Computed values

According to LAK, MgNi3C [Pm-3m] has a length of lattice vector a of 3.830 Å. In the lab, MgNi3C (Pm-3m) shows a = 3.812 Å (powder). At the vdW-DF3-opt2 level, cotunnite-type calcium hydride [Pnma, no. 62] shows a length of lattice vector a of 5.832 Å, a unit cell dimension b of 3.529 Å and a c-axis length of 6.717 Å. In the lab, it shows a = 5.995, b = 3.598, c = 6.806 Å (293 K, diffraction, on the paper's own axes). According to B3LYP, RbY(TeO3)2 [Pnma, no. 62] has a length of lattice vector a of 14.226 Å, a unit cell dimension b of 6.075 Å and a c-axis length of 9.188 Å. Experimentally, it has a = 13.728, b = 6.041, c = 8.632 Å (298 K, diffraction, on the paper's own axes). According to RPBE, GdC2 (gadolinium dicarbide) [I4/mmm, no. 139] has a length of lattice vector a of 3.781 Å and a c-axis length of 6.309 Å. As measured, it has a = 3.71, c = 6.275 Å (CaC2 type, tetragonal). According to HSEsol, HgSb4S8 [C2/c, no. 15] has a length of lattice vector a of 21.409 Å, a unit cell dimension b of 3.973 Å, a c-axis length of 30.020 Å and an angle β between lattice vectors a and c of 103.95 deg. According to vdW-DF3-opt2, intermetallic HoAu3 [Pmmn, no. 59] has a length of lattice vector a of 4.986 Å, a unit cell dimension b of 6.094 Å and a c-axis length of 5.098 Å. When HoAu3 (Pmmn) is measured, a = 4.966, b = 6.06, c = 5.086 Å (diffraction, on the paper's own axes). According to HSE06, NaLuS2 (sodium lutetium sulfide) [R-3m, no. 166] has a length of lattice vector a of 3.898 Å and a c-axis length of 19.907 Å. Experiment gives NaLuS2 (R-3m) a = 3.891 Å (X-ray diffraction). At the RPBE level, Heusler Ni2NbGa [Fm-3m, no. 225] shows a length of lattice vector a of 6.034 Å. Experimentally, Ni2NbGa (Fm-3m) has a = 5.958 Å (Cu2MnAl type). According to r²SCAN, α-MnS [Fm-3m] has a length of lattice vector a of 5.168 Å. When MnS (Fm-3m) is measured, a = 5.223 Å (rock salt). According to r²SCAN, Sr2YNbO6 (strontium yttrium niobate) [P21/c, no. 14] has a length of lattice vector a of 5.807 Å, a unit cell dimension b of 5.886 Å, a c-axis length of 10.066 Å and an angle β between lattice vectors a and c of 125.01 deg. According to AM05, CoSb3 [Im-3] has a length of lattice vector a of 8.975 Å. When it is measured, a = 9.039 Å (skutterudite, 298 K). According to r²SCAN, MnP-type platinum monogermanide [Pnma, no. 62] has a length of lattice vector a of 5.775 Å, a unit cell dimension b of 3.723 Å and a c-axis length of 6.142 Å. In the lab, PtGe (Pnma) shows a = 5.75, b = 3.72, c = 6.11 Å (powder, X-ray diffraction, on the paper's own axes). At the PBE+D3 level, AgBiP2Se6 [R-3, no. 148] shows a length of lattice vector a of 6.637 Å and a c-axis length of 38.954 Å. In experiments on it, a = 6.652, c = 39.615 Å (single crystal, 298 K, single-crystal X-ray diffraction). According to r²SCAN, Ni2Mo3O8 [P63mc] has a length of lattice vector a of 5.728 Å and a c-axis length of 9.909 Å. When it is measured, a = 5.747, c = 9.863 Å (15 K, neutron powder diffraction). According to optB86b-vdW, Bi2Mo3O12 [P21/c] has a length of lattice vector a of 7.731 Å, a unit cell dimension b of 11.433 Å, a c-axis length of 11.862 Å and an angle β between lattice vectors a and c of 114.79 deg. According to r²SCAN, AgAsSe2 [R-3m, no. 166] has a length of lattice vector a of 3.892 Å and a c-axis length of 19.619 Å. Experimentally, it has a = 3.915, c = 20.376 Å (diffraction). According to HSEsol, B3 beryllium selenide has a length of lattice vector a of 5.119 Å. Measurements on it find a = 5.14 Å (cF8). According to HSE06, Cr2O3 (chromia) [R-3c, no. 167] has a length of lattice vector a of 4.949 Å and a c-axis length of 13.589 Å. Experimentally, it has a = 4.93, c = 13.51 Å. According to BEEF-vdW, C-type yttrium oxide has a length of lattice vector a of 10.700 Å. As measured, it has a = 10.607 Å (bixbyite). According to HSE06, YbPO4 (ytterbium phosphate) [I41/amd, no. 141] has a length of lattice vector a of 6.855 Å and a c-axis length of 5.962 Å. As measured, it has a = 6.824, c = 5.98 Å (zircon). At the LDA level, C15 HfV2 [Fd-3m] shows a length of lattice vector a of 7.133 Å. Measurements on HfV2 (Fd-3m) find a = 7.4 Å (C15 Laves, 298 K). According to revPBE, V2C [Pbcn] has a length of lattice vector a of 4.568 Å, a unit cell dimension b of 5.756 Å and a c-axis length of 5.051 Å. In the lab, it shows a = 4.567, b = 5.744, c = 5.026 Å (diffraction, on the paper's own axes). At the AM05 level, LiSn2As2 [R-3m] shows a length of lattice vector a of 3.982 Å and a c-axis length of 25.160 Å. According to optB86b-vdW, Li2In2SiS6 [Cc, no. 9] has a length of lattice vector a of 12.109 Å, a unit cell dimension b of 6.999 Å, a c-axis length of 12.099 Å and an angle β between lattice vectors a and c of 110.32 deg. Experiment gives it a = 12.074, b = 7.022, c = 12.08 Å (single crystal, 296 K, single-crystal diffraction, on the paper's own axes).